Simulation summary

GW (G0W0@PBEsol) gives ordered Ga₀.₂₅Al₀.₇₅N [No. 156] ((0001) in-plane biaxial strain of -1.5%) a calculated VBM–CBM gap of 4.9 eV. As measured, Ga0.25Al0.75N (alloy, wurtzite, P63mc) has a band gap of 5.25 eV (film, 300 K, deep-UV photoluminescence).